Computed values

[WC] SiO2 (P6322), Re substituting for Si, 25% Re: net spin magnetic moment per cell = 1 μB
[PET-MAD-S 1.6 (machine-learned potential)] Ta4NbSe4 (I4/m, tetragonal): polycrystalline shear modulus in the Voigt-Reuss-Hill approximation = 70.10 GPa, E_VRH = 177.7 GPa, C11 = 201.7 GPa, C12 = 85.93 GPa, C13 = 89.96 GPa, C33 = 211.9 GPa
[r2SCAN meta-GGA] Y6RuSb2 (P-62m, hexagonal), neutral vacancy on the Y sublattice (VY) (12-fold site), supercell of 27 atoms: density of electronic states g(E) within roughly 0.4 eV on either side of the Fermi level = 0.861 states/eV per atom
[HSE06 hybrid DFT] stannite copper cadmium tin selenide (I-42m, tetragonal), substitutional Mn on the Cu site (MnCu), 1 of 10 replaced (remark: doubtful: the moment doesn't fit the electron count, so bands are partly filled on this k-mesh): theoretical widest band gap in the vicinity of the Fermi level = 0.554 eV, theoretical ε(lowest unoccupied) − ε(highest occupied) = 0.000 eV, net spin magnetic moment per cell = 4.75 μB, largest local magnetic moment (spin contribution) = 4.532 μB [observed: undoped Cu2CdSnSe4 (I-42m): band gap 0.89 eV]
[MS-PBEl] Sc2Zr3N4 (P-3m1, trigonal), substitutional Bi on the Sc site (BiSc), 1 of 8 replaced: density of electronic states g(E) within roughly 0.4 eV on either side of the Fermi level = 0.347 states/eV per atom
[TM] shandite-type Pd3Pb2Se2, substitutional Ge on the Pb site (GePb) (6-fold site), 1 of 8 replaced: density of electronic states g(E) within roughly 0.4 eV on either side of the Fermi level = 0.387 states/eV per atom
[DFT (PBEsol)] CaFeC (P4/nmm): density of electronic states g(E) within roughly 0.2 eV on either side of the Fermi level = 0.591 states/eV per atom, polycrystalline shear modulus in the Voigt-Reuss-Hill approximation = 45.51 GPa, E_VRH = 111.5 GPa, C11 = 206.3 GPa, C12 = 33.31 GPa, C13 = 21.60 GPa
[HSE06 hybrid DFT] magnesium fluoride (Pbcn, orthorhombic): a = 4.600 angstrom, unit-cell edge length b = 5.566 angstrom, c-axis lattice parameter = 5.056 angstrom, mass density = 3.196 g/cm3, mean nearest-neighbour (NN) spacing = 1.970 angstrom, shortest nearest-neighbor distance = 1.970 angstrom [observed: MgF2 (sellaite, P42/mnm): density 3.148 g/cm³ (artificial material)]